Simulation summary

We ran HSE12s on Al4PAs2Sb [R3m] (at 3 GPa) and found that its calculated band gap is 0.84 eV.

We ran PBEsol on PbHg₃SeTe₃ [R3m] and found that its calculated band gap is 0.00 eV.

When LiKSTe₄ [I4̄] is calculated with HSE06, the calculated band gap is 0.75 eV.

When ordered Mg₀.₄Cd₀.₆Se₀.₂Te₀.₈ [R3m] ((101̄0) in-plane biaxial strain of +1.6%) is calculated with HSE06, the calculated band gap is 1.35 eV.

When Y₂CuZnP₂O₂ [P4̄m2] (at the lattice parameters of Y₂CuZnAs₂O₂) is calculated with r2SCAN, the calculated band gap is 0.00 eV.

We ran DD-r2SCANH on orthorhombic perovskite bismuth indate [Pna2₁] ((001) in-plane biaxial strain of -1.2%) and found that its calculated band gap is 4.71 eV.

When ordered FrK₃Te₁.₅Se₀.₅ [Fmm2] is calculated with SCAN, the calculated band gap is 1.93 eV.

When AgHfZn₄ [P6/mmm] is calculated with HSE06, the calculated band gap is 0.00 eV.

We ran r2SCAN+D3(BJ)-ATM on Y₅AlN₆ [Cmmm] (at the lattice parameters of Sc₅AlN₆) and found that its calculated band gap is 0.00 eV.

When beta-beryllium oxide ((100) plane strained biaxially by +2.4%, remaining dimensions unchanged) is calculated with RS-DDH, the calculated band gap is 10.06 eV. Measurements on unstrained BeO (wurtzite, P63mc) find a band gap of 10.6 eV.

We ran HSE06 on In₃Se₂S₂ [C2/m] and found that its calculated band gap is 0.00 eV.

When MgNi2AuN [P4/mmm] is calculated with WC, the calculated band gap is 0.00 eV.

When chalcopyrite zinc tin arsenide ((001) in-plane biaxial strain of +0.5%) is calculated with PBEsol+D3, the calculated band gap is 0.00 eV. Measurements on unstrained ZnSnAs2 (I-42d) find a band gap of 0.7 eV (polycrystal, thermal gap from Arrhenius slope of high-temperature conductivity).

When MgZr3 [P63/mmc] is calculated with PBEsol, the calculated band gap is 0.00 eV.

We ran r2SCAN0 on HfSiGe2O8 [Cmmm] and found that its calculated band gap is 5.49 eV.

We ran HSE06 on Au₃VSSe₃ [R3m] (at the lattice parameters of Ag₃VSSe₃) and found that its calculated band gap is 1.05 eV.

We ran PBEsol on WSn2 [I4/mcm] and found that its calculated band gap is 0.00 eV.

When GaAl₂N₃ [Imm2] (under an applied pressure of 20 GPa) is calculated with r2SCAN+D3(BJ), the calculated band gap is 3.93 eV. Experiment gives GaAl2N3 (alloy, P63mc) a band gap of 4.87 eV (film, optical transmittance and reflectance).

When Y₂Sc₂As₃S [Cmmm] is calculated with HSE06, the calculated band gap is 0.00 eV.

We ran GLLB-SC on ordered Cd₀.₂₅Hg₀.₂₅Zn₀.₅S [Amm2] and found that its calculated band gap is 1.88 eV.

We ran rSCAN on AlBP₂ [P3m1] (under an applied pressure of 3 GPa) and found that its calculated band gap is 0.66 eV.

When ordered AgGaS₁.₅Te₀.₅ [C2] ((010) in-plane biaxial strain of -1.5%) is calculated with PBEsol, the calculated band gap is 0.73 eV.

We ran DD-RSH-CAM on AlBN₂ [P4̄m2] and found that its calculated band gap is 4.77 eV.

We ran r2SCANh on Al₃P₂Sb [P4̄m2] and found that its calculated band gap is 1.39 eV.

When Pb₃SnS₄ [R3̄m] is calculated with TPSSh, the calculated band gap is 0.48 eV.

When PbZn₄SSe₄ [R3m] is calculated with HSE12s, the calculated band gap is 1.16 eV.

When HgGaI₄ [P1̄] is calculated with RS-DDH, the calculated band gap is 3.17 eV.

When Sr₆AlFeO₂ [Fm3̄m] is calculated with BEEF-vdW, the calculated band gap is 0.00 eV.

We ran HSE06 on Zr3Ti3Mn2CoPd3 [Cmm2] and found that its calculated band gap is 0.00 eV.

When AcCuTeO₆ [P312] (+3.6% shear deformation between [112̄0] and [0001]) is calculated with PBEsol0, the calculated band gap is 3.22 eV.

When ordered Hg₀.₅Zn₀.₅SnBi₂ [I4̄] is calculated with HSEsol, the calculated band gap is 0.00 eV.

We ran HSE06 on SrNiRuSi₂ [F222] and found that its calculated band gap is 0.00 eV.